At the HSE12s level, intermetallic NiIr3 (#221) (remark: doubtful; without LO-TO splitting) shows an ω_max(Γ) of 231 cm-1.

According to LDA+U, rubidium copper iodide (Rb3CuI2) (#71) (ε_biax = +1.5% in the (001) plane) (remark: without LO-TO splitting) has an ω_max(Γ) of 89 cm-1.

According to DFT-r2SCAN, lead iron niobium oxide (Pb3FeNb2O9) (#164) (in the Ba3FeNb2O9 lattice) (remark: doubtful: a control may not isolate what it is meant to, or may not be quite as described; without LO-TO splitting) has an ω_max(Γ) of 743 cm-1.

At the DFT-PBEsol level, ordered CuIn0.5Ga0.5Se2 (#82) (uniaxial strain ε = -1% along [110]) (remark: without LO-TO splitting) shows an ω_max(Γ) of 233 cm-1.

At the DFT-r2SCAN level, ordered Mg0.5Hg0.5S (#160) (remark: without LO-TO splitting) shows an ω_max(Γ) of 332 cm-1.

According to DFT-r2SCAN, PtNiGeSi (#25) (at 5 gigapascals) (remark: without LO-TO splitting) has an ω_max(Γ) of 410 cm-1.

According to PET-OMat-S (machine-learned potential), CoCu5 (P4/mmm) (remark: without LO-TO splitting) has an ω_max(Γ) of 254 cm-1.

At the DFT-PBEsol level, calcium gold germanide (CaAuGe) (#187) (remark: without LO-TO splitting) shows an ω_max(Γ) of 200 cm-1.

At the DFT-r2SCAN level, scandium zirconium silicide (ScZr2Si) (#119) (in the ScZr2Al lattice) (remark: without LO-TO splitting) shows an ω_max(Γ) of 241 cm-1.

At the PET-OMat-S (machine-learned potential) level, VSeTe (#12) (remark: doubtful: it relaxed to a cell whose proportions differ from the given one's by over 8%; without LO-TO splitting) shows an ω_max(Γ) of 308 cm-1.

According to PET-MAD-S 1.6 (machine-learned potential), ordered K0.5Cs0.5LiS (#99) (remark: without LO-TO splitting) has an ω_max(Γ) of 393 cm-1.

According to AM05, zinc-blende GaAs (applied [001]–[110] shear of +4.5%) (remark: without LO-TO splitting) has an ω_max(Γ) of 271 cm-1. Experimentally, unstrained GaAs (F-43m) has a highest zone-centre phonon of 268.2 cm⁻¹ (far-infrared ellipsometry).

At the DFT-r2SCAN level, L10 NiFe (ε_biax = +1% in the (110) plane) (remark: without LO-TO splitting) shows an ω_max(Γ) of 301 cm-1.

At the DFT-HSE06 level, CuNb2Sb3 (P-4m2) (remark: without LO-TO splitting) shows an ω_max(Γ) of 230 cm-1.

At the DFT-r2SCAN level, cotunnite-type SrH2 (Pnma) (remark: without LO-TO splitting) shows an ω_max(Γ) of 1081 cm-1.

According to PET-OMAD-S (machine-learned potential), ordered Ta0.5Nb0.5N (#189) (remark: without LO-TO splitting) has an ω_max(Γ) of 594 cm-1.

According to DFT-PBEsol, ordered PbZnS1.5Te0.5 (#160) (remark: without LO-TO splitting) has an ω_max(Γ) of 308 cm-1.

At the PET-OMat-S (machine-learned potential) level, intermetallic Ru2CuAl3 (#65) (remark: without LO-TO splitting) shows an ω_max(Γ) of 381 cm-1.

At the DFT-r2SCAN level, intermetallic Ta4Nb4MnFe (#65) (uniaxial strain ε = +0.8% along [010]) (remark: without LO-TO splitting) shows an ω_max(Γ) of 261 cm-1.

At the DFT-r2SCAN level, intermetallic VCrPt4 (#47) (+3% [010] uniaxial strain, lateral dimensions fixed) (remark: doubtful; without LO-TO splitting) shows an ω_max(Γ) of 213 cm-1.

At the DFT-PBEsol level, BeZnS2 (P-4m2) (-1.5% biaxial strain in the (001) plane) (remark: without LO-TO splitting) shows an ω_max(Γ) of 584 cm-1.

At the rev-vdW-DF2 level, SnSeTe (#164) (remark: without LO-TO splitting) shows an ω_max(Γ) of 158 cm-1.

According to DFT-PBEsol, wurtzite ZnTe (#186) (applied [1-100]–[11-20] shear of +1.12%) (remark: without LO-TO splitting) has an ω_max(Γ) of 184 cm-1. In experiments on unstrained ZnTe (zinc blende, F-43m), the highest zone-centre phonon is 177 cm⁻¹ (single crystal, 300 K, off-resonance Raman).

At the r²SCAN+D3(BJ) level, C2BrNO (#2) (remark: without LO-TO splitting) shows an ω_max(Γ) of 2292 cm-1.

At the DFT-PBEsol level, barium copper silver oxide (Ba2Cu3AgO4) (#12) (uniaxial strain ε = -2% along [010]) (remark: without LO-TO splitting) shows an ω_max(Γ) of 616 cm-1.

According to CHGNet 0.3.0 (machine-learned potential), HgIn4Sb4S (R3m) (remark: without LO-TO splitting) has an ω_max(Γ) of 212 cm-1.

According to PET-OMAD-S (machine-learned potential), YSc2AlN4 (Pmmm) (remark: without LO-TO splitting) has an ω_max(Γ) of 648 cm-1.

According to rVV10, laitakarite (Bi4Se3) (#166) (remark: without LO-TO splitting) has an ω_max(Γ) of 153 cm-1.

At the SevenNet-l3i5 (machine-learned potential) level, ordered Nb0.5Ta0.5Mo2 (#65) (remark: without LO-TO splitting) shows an ω_max(Γ) of 216 cm-1.

According to DFT-PBEsol, intermetallic ScAuAg2 (#99) (remark: without LO-TO splitting) has an ω_max(Γ) of 212 cm-1.

At the rVV10 level, AuTeH (#2) (remark: without LO-TO splitting) shows an ω_max(Γ) of 4179 cm-1.

According to DFT-PBEsol, gallium aluminum indium phosphide (Ga2Al2In3P7) (#44) (remark: without LO-TO splitting) has an ω_max(Γ) of 431 cm-1.